Pt2GeSi [Pmc21] (-1.5% uniaxial strain along [010]) was studied in DFT (PBEsol), where its volume equals 15.7 Å^3/atom.
ScAl4GaN6 [P3m1] was studied in DFT (PBEsol), where its volume equals 11.2 Å^3/atom.
YMg4Ca [P-6m2] was studied in DFT (PBEsol), where its volume equals 26.3 Å^3/atom.
Within MACE-MPA-0 (machine-learned potential), monoclinic barium bismuth oxide [C2/m] is found to have a volume of 17.2 Å^3/atom. In experiments on it, the volume is 16.42 Å³/atom (diffraction).
Co7Rh [Fmmm] was studied in vdW-DF-cx, where its volume equals 11.0 Å^3/atom.
GaIn2Se3 [C2/m] (under biaxial strain of -4.5% in the (001) plane) was studied in PET-OMat-S+D3(BJ) (machine-learned potential), where its volume equals 25.8 Å^3/atom.
Within MACE-MPA-0 (machine-learned potential), TaPb2BiO6 [Pmm2] is found to have a volume of 17.7 Å^3/atom.
Within DFT (PBE), manganese(II) selenate (MnSeO4) [Cmcm] (ferromagnetic (001) sheets with alternating magnetization) is found to have a volume of 13.7 Å^3/atom. When MnSeO4 (Pnma) is measured, the volume is 13.39 Å³/atom (diffraction).
Within DFT (PBEsol), ordered Hf0.8Zr0.2O2 [C2/m] (pressure: 2.5 GPa) is found to have a volume of 10.5 Å^3/atom.
Within DFT (PBEsol), InGaNSb [R3m] (+1.6% biaxial strain in the (0001) plane) is found to have a volume of 21.9 Å^3/atom.
AgMo [Cmmm] was studied in SCAN, where its volume equals 16.0 Å^3/atom.
Within DFT (PBE), WTaC2 [R-3m] (uniaxially strained by +1.2% along [1-100]) is found to have a volume of 10.9 Å^3/atom.
Within SevenNet-0 (machine-learned potential), GaEu3O [Pm-3m] (uniaxially strained by -1.5% along [111]) is found to have a volume of 24.4 Å^3/atom.
Within DFT (LDA), WPF [P-6m2] (pressure: 1 GPa) is found to have a volume of 13.9 Å^3/atom.
ordered Ga0.8Al0.2P [Imm2] (under biaxial strain of -2.4% in the (001) plane) was studied in GFN1-xTB (tight binding), where its volume equals 21.7 Å^3/atom.
AlY2ScO6 [R3] was studied in DFT (r2SCAN), where its volume equals 12.1 Å^3/atom.